Calculated properties

Within r²SCAN, NbW in Cmmm is found to have an electronic density of states near the Fermi level (within about 0.2 eV) of 0.644 states/eV per atom, an average vF of 7.268 10⁵ m/s, a Hill shear modulus of 72.16 GPa and a VRH-averaged elastic modulus E of 197.1 GPa.

Hf2 Ni1 Ru1 Si2 in R-3m was studied in PET-OMat-S (machine-learned potential), where its Hill shear modulus equals 44.11 GPa, its VRH-averaged elastic modulus E equals 119.4 GPa, its c11 equals 173.1 GPa, its c12 equals 106.9 GPa, its c13 equals 114.4 GPa and its c33 equals 209.2 GPa.

Within EAM (force field), MoAg6 in Fm-3m (-1.5% uniaxial strain along [111], other dimensions held) is found to have a strain energy Es of 2.304 meV/atom and a uniaxial stress σ (positive in tension) of -2.641 GPa.

Within GGA-PBEsol, Pt3 Sn2 Zn3 in P-6m2 (under biaxial strain of +3% in the (0001) plane) is found to have an average volume per atom of 17.0 Å³/atom.

ScInO3 in P63/mmc was studied in GGA-PBE, where its lowest q = 0 optical phonon frequency ν_opt (minus sign if imaginary) equals 68.82 cm^-1, its average ε∞ equals 4.676, its direction-averaged n(0) equals 2.163 and its birefringence n∥ − n⊥ relative to the optic axis equals -0.017.

Co2 I1 La2 in P-6m2 was studied in GGA-PBE (remark: without LO-TO splitting), where its maximum zone-center phonon frequency (no LO-TO splitting) equals 258 cm^-1.

La3YO6 in P3m1 (+0.5% biaxial strain in the (0001) plane) was studied in GGA-PBE, where its a-axis length equals 3.901 Å, its c equals 12.16 Å, its calculated density equals 6.232 g/cc, its average nearest-neighbor distance equals 2.389 Å, its shortest La–X distance (X in the first shell) equals 2.336 Å and its distance from lanthanum to the furthest atom in its first coordination sphere equals 2.685 Å.

As1 P1 Sn1 Zn1 in I212121 (under biaxial strain of -3% in the (001) plane) was studied in HSE06@PBE, where its calculated minimum direct energy gap equals 0.837 eV.

A sheet of O5 V2 (uniaxially strained by +3% along a shortest lattice vector) was studied in r²SCAN, where its ionization potential equals 9.12 eV.

Al2 Mn1 Pb2 Re1 in P-4m2 was studied in GGA-PBE, where its electronic density of states near the Fermi level (within about 0.2 eV) equals 0.363 states/eV per atom, its degree of spin polarisation around EF equals -32.51 % and its maximum local spin moment equals 2.788 μB.

Within GGA-PBE, Ba2 Cr1 Mn1 O6 in P4/mmm is found to have an electronic density of states near the Fermi level (within about 0.2 eV) of 0.457 states/eV per atom, a degree of spin polarisation around EF of 99.74 % and a maximum local spin moment of 2.729 μB.

Within LDA, Ge2 Se1 Te1 in Cm (under biaxial strain of -2% in the (010) plane) (remark: doubtful: the gap is so narrow that the bands may be crossed or inverted) is found to have a calculated Eg of 0.11 eV.

C1 N2 Nb3 Ru1 in I4mm (pressurized to 4 GPa) was studied in GGA-PBE, where its electronic density of states near the Fermi level (within about 0.2 eV) equals 0.580 states/eV per atom.

NbTi3C4 in R-3m (-2% biaxial strain in the (0001) plane) was studied in MACE-MPA-0 (machine-learned potential), where its strain energy Es equals 15.42 meV/atom and its mean in-plane stress (negative in compression) equals -12.18 GPa.

chalcopyrite CuAlS2 in I-42d was studied in HSE, where its calculated Eg equals 3.12 eV. In experiments on it, the band gap is 3.5 eV (chalcopyrite, direct).

Within SCAN, L10 PdFe in P4/mmm (no spin) (remark: doubtful: it includes the strain energy of another functional's geometry) is found to have an energy difference E − E(FM start) of 1671 meV per Fe atom.

Within GGA-PBEsol, rock-salt HfC (under biaxial strain of -1% in the (001) plane) (remark: without LO-TO splitting) is found to have a maximum zone-center phonon frequency (no LO-TO splitting) of 480 cm^-1.

Hf1 O8 Si1 Zr2 in Amm2 was studied in r²SCAN+rVV10 (remark: doubtful), where its hole effective mass (harmonic mean over directions) equals 2.189 m_e.

S1 Se1 W1 in P-3m1 was studied in PBE0@PBE, where its calculated minimum direct energy gap equals 2.918 eV. In the lab, S1 Se1 W1 (alloy, P63/mmc) shows an optical gap of 1.77 eV (1 layer, micro-photoluminescence peak).

Within HSE06@PBE, Al1 As2 Ga2 P1 in Imm2 (+2.4% strain applied along the [001] axis) is found to have a calculated minimum direct energy gap of 1.685 eV.

Ni3CuIn2 in P-6m2 was studied in LDA, where its electronic density of states near the Fermi level (within about 0.2 eV) equals 0.509 states/eV per atom.

Au2NiAg in F-43m was studied in r²SCAN, where its average vF equals 5.917 10⁵ m/s.

Pb3 S1 Se3 Zn1 in R3m was studied in PBEsol0, where its calculated Eg equals 2.15 eV.

Within PBE+D3(BJ), TaMoS4 in P-6m2 (+1.2% biaxial strain in the (0001) plane) is found to have an electronic density of states near the Fermi level (within about 0.2 eV) of 0.396 states/eV per atom, a strain energy Es of 3.969 meV/atom and a mean in-plane stress (negative in compression) of 3.139 GPa.